## CdCl2-type cobaltous chloride (space group R-3m, no. 166), uniaxial [11-20] strain of -0.8%
PBE+rVV10L results
magnetization M: 1.0 μB per atom

## EuNiPdAl$_{9}$ (space group P-6m2, no. 187)
PBEsol results
magnetization M: 0.6 μB per atom

## MnCoNi (space group P3m1, no. 156), (0001) biaxial strain, ε = -1.5%
LDA results
remark: doubtful
magnetization M: 0.0 μB per atom

## PtCo$_{2}$Ni (space group P4/mmm, no. 123), lattice parameters set to FeCo$_{2}$Ni values
WC results
magnetization M: 1.1 μB per atom

## TiNbO4 (space group P-4m2), at 6 GPa
HSE06 results
magnetization M: 0.2 μB per atom

## CaMn$_{2}$As$_{2}$ (space group P-3m1, no. 164)
revPBE results
magnetization M: 0.0 μB per atom

## Mn3PtNi2Sb3 (space group P3m1)
r2SCAN results
magnetization M: 1.4 μB per atom

## NiPt (space group R-3m, no. 166)
PBEsol results
magnetization M: 0.5 μB per atom
experiment: Ni0.5Pt0.5 (alloy, Fm-3m): saturation moment per atom 0.22 μB (average moment per atom)